{"compound": "MoS2", "system": "sheet, +1.6% uniaxial strain in its plane, at right angles to a shortest lattice vector, other dimensions held", "method": "SevenNet-l3i5 (machine-learned potential)", "energy relative to the unstrained structure [meV/atom]": 2.583, "2D uniaxial stress σ (positive in tension) [N/m]": 1.739}
{"compound": "WNbS4", "space_group": "P-3m1", "method": "vdW-DF-cx", "formation energy per atom [eV/atom]": -1.26}
{"compound": "Ba2H6CoO6", "space_group": "P21/c", "system": "(010) in-plane biaxial strain of +3.6%", "method": "DFT-PBE", "maximum site-projected spin moment [μB]": 2.456, "energy relative to the unstrained structure [meV/atom]": 4.981, "mean in-plane normal stress in the tension-positive convention [GPa]": 1.867}
{"compound": "CdHgZnS3", "space_group": "P3m1", "system": "(0001) in-plane biaxial strain of -1%", "method": "PBE0@PBE", "calculated Eg^dir [eV]": 2.073}
{"compound": "Hf3Si5C8", "space_group": "P-4", "method": "HSE06@PBE", "calculated energy band gap [eV]": 1.30}
{"compound": "FeNi2P2O8", "space_group": "P21/c", "method": "PBE+U", "maximum site-projected spin moment [μB]": 3.760}
{"compound": "TaNb3C2N2", "space_group": "Pmm2", "system": "(001) in-plane biaxial strain of +0.5%", "method": "BLYP", "density of states N(E) averaged over approximately EF ± 0.2 eV [states/eV per atom]": 0.592, "energy relative to the unstrained structure [meV/atom]": 1.159, "mean in-plane normal stress in the tension-positive convention [GPa]": 3.118}
{"compound": "WSi", "space_group": "P-6m2", "method": "DFT (LDA)", "density of states N(E) averaged over approximately EF ± 0.2 eV [states/eV per atom]": 0.332, "mean Fermi velocity ⟨vF⟩ [10⁵ m/s]": 4.883, "direction-averaged Drude plasma frequency [eV]": 3.832, "Drude ħω_p (ab-plane component) [eV]": 3.504, "c-axis unscreened plasma energy [eV]": 4.415, "orientation-averaged ρλ product [10⁻¹⁶ Ω m²]": 17.66}
{"compound": "ThPt2Ge2", "space_group": "P4/nmm", "system": "(001) in-plane biaxial strain of -1%", "method": "DFT-PBEsol", "density of states N(E) averaged over approximately EF ± 0.2 eV [states/eV per atom]": 0.406, "mean in-plane normal stress in the tension-positive convention [GPa]": -1.452}
{"compound": "MgSiP2", "space_group": "P3m1", "lab value": "MgSiP2 (chalcopyrite, I-42d): band gap = 2.34 eV (UV-vis-NIR transmittance)", "method": "DFT (r2SCAN)", "calculated energy band gap [eV]": 0.00}
{"compound": "SnSi7", "space_group": "Cm", "system": "ε = +4.5% along [100], all other strain components zero", "method": "DFT (r2SCAN)", "calculated Eg^dir [eV]": 0.390}
{"compound": "cubic GeTe", "system": "(001) in-plane biaxial strain of -1.5%", "method": "DFT-PBEsol", "remark": "doubtful", "energy relative to the unstrained structure [meV/atom]": 6.618}
{"compound": "CdSnO2", "space_group": "P21/m", "method": "optB88-vdW", "CBM effective mass [m_e]": 0.44}
{"compound": "CsCl-type CoSi", "space_group": "Pm-3m", "method": "revPBE", "density of states N(E) averaged over approximately EF ± 0.2 eV [states/eV per atom]": 0.844, "spin polarization P close to the Fermi level [%]": -57.43, "maximum site-projected spin moment [μB]": 0.551}
{"compound": "YLaSiGeO7", "space_group": "P1", "system": "(010) in-plane biaxial strain of +1.2%", "method": "hybrid DFT (HSE06)", "calculated energy band gap [eV]": 6.12}
{"compound": "ReSTe", "space_group": "R3m", "system": "+1% biaxial strain in the (0001) plane", "method": "rev-vdW-DF2", "density of states N(E) averaged over approximately EF ± 0.2 eV [states/eV per atom]": 0.812, "mean Fermi velocity ⟨vF⟩ [10⁵ m/s]": 2.855}
{"compound": "CrMoO6", "space_group": "P4/mmm", "system": "at the lattice parameters of WMoO6", "method": "DFT-PBE", "density of states N(E) averaged over approximately EF ± 0.2 eV [states/eV per atom]": 0.548, "maximum site-projected spin moment [μB]": 0.000}
{"compound": "Sc3GaO6", "space_group": "R3", "system": "uniaxial [1-100] strain of +3.6%", "method": "DFT (LDA)", "energy relative to the unstrained structure [meV/atom]": 9.313, "axial stress under uniaxial loading (tensile positive) [GPa]": 7.836}
{"compound": "MnNi3Al2", "space_group": "P4/mmm", "system": "uniaxial [100] strain of -0.75%", "method": "PET-OMat-S (machine-learned potential)", "energy relative to the unstrained structure [meV/atom]": 0.052, "axial stress under uniaxial loading (tensile positive) [GPa]": -0.249}
{"compound": "BaAlSiH", "space_group": "P3m1", "system": "(0001) in-plane biaxial strain of -2.4%", "method": "DFT-PBEsol", "remark": "without LO-TO splitting", "maximum zone-center phonon frequency (no LO-TO splitting) [cm-1]": 1244}
{"compound": "Ba2Hf2O5S", "space_group": "Pmmm", "method": "PBE0@PBE", "calculated Eg^dir [eV]": 4.419}
{"compound": "HfWTi2O8", "space_group": "Cm", "method": "DFT (r2SCAN)", "mean atomic volume [Å³ per atom]": 12.8}
{"compound": "Mo4S3Se4Te", "space_group": "Pm", "system": "uniaxial [010] strain of +0.5%", "method": "PBE+D3(BJ)", "energy relative to the unstrained structure [meV/atom]": 0.231, "axial stress under uniaxial loading (tensile positive) [GPa]": 0.889}
{"compound": "Si7C3", "space_group": "R3m", "method": "DFT-PBE", "lattice parameter along the a axis [Å]": 3.256, "unit-cell parameter c [Å]": 44.09, "mass density [g/cm^3]": 2.863, "mean NN distance [Å]": 1.988, "shortest center-to-vertex distance in the C coordination polyhedron [Å]": 1.895, "d_max from C to its first coordination shell [Å]": 1.972}